Simulation summary

Task: estimate the GGA-PBEsol result for YSc₂InN₄ (Pmm2, No. 25) (biaxially strained by +1.6% in the (001) plane).
Answer: volume 12.7 A^3/atom

Q: What does PET-MAD-S 1.6+D3(BJ) (machine-learned potential) give for YSc₂Al₂N₅ (Imm2, No. 44)?
A: The volume is 10.8 A^3/atom.

Task: estimate the GGA-PBEsol result for Li₂PdC₂ (P3̄m1, No. 164).
Answer: volume 12.9 A^3/atom

Q: What does SevenNet-0 (machine-learned potential) give for MnFeTi₄O₈ (F4̄3m, No. 216) (biaxially strained by -2% in the (001) plane)?
A: The volume is 11.2 A^3/atom.

Task: estimate the MACE-MPA-0 (machine-learned potential) result for wurtzite ZnTe (P6₃mc, No. 186).
Answer: volume 29.9 A^3/atom
In the lab, it shows a volume of 27.59 Å³/atom (diffraction).

Task: estimate the MACE-MPA-0 (machine-learned potential) result for HfZrO4 (I-4m2).
Answer: volume 14.6 A^3/atom

Task: estimate the PET-OMat-S (machine-learned potential) result for CdZnSSe (P3m1, No. 156).
Answer: volume 24.9 A^3/atom

Task: estimate the DFT-LDA result for Cu₂GaAlO₄ (P2/m, No. 10).
Answer: volume 10.2 A^3/atom